Calculated properties

| formula | space group | case | method | result | experimental value |
|---|---|---|---|---|---|
| Pt₃Si₄Ti | Pm, No. 6 | - | DFT (PBEsol) | density of states within about 0.4 eV of the Fermi energy 0.496 states/eV per atom | - |
| scheelite LaNbO₄ | - | (001) slab, thickness t = 11.5 Å | PBE0@PBE | calculated min. direct gap 6.742 eV | bulk LaNbO4 (monoclinic fergusonite, C2/c): band gap 4.35 eV (powder, UV-vis diffuse reflectance) |
| C₆Si₅Ta | P3m1, No. 156 | phosphorus substituting for carbon (site 3 of 6), substitution level 1/24 | DFT (PBE) | ΔE_sub 1.50 eV | - |
| C₂TaZr | R3̄m, No. 166 | neutral vacant tantalum site, 28 atoms per supercell, pure elements as reference | SevenNet-0 (machine-learned potential) | defect formation energy 5.33 eV | - |
| HfTiS2Se2 | P2/m | As substituting for Se, 12.5% As | r2SCAN meta-GGA | density of states within about 0.4 eV of the Fermi energy 0.199 states/eV per atom | - |
| cubic perovskite RbMgF3 | Pm-3m | neutral F vacancy, 35-atom cell, from the pure elements | SevenNet-l3i5 (machine-learned potential) | defect formation energy 5.51 eV | - |
| GaAlN2 | R3m | (11-20) surface, 7.8 Å film | DFT (PBEsol) | ionization potential 5.67 eV | - |
| IrCoCdSi | P4mm | (110) surface, 8.0 Å film | r2SCAN meta-GGA | density of states within about 0.2 eV of the Fermi energy 0.412 states/eV per atom; DOS spin polarization near E_F -10.41 %; highest spin magnetic moment among all atomic sites 1.157 μ_B | - |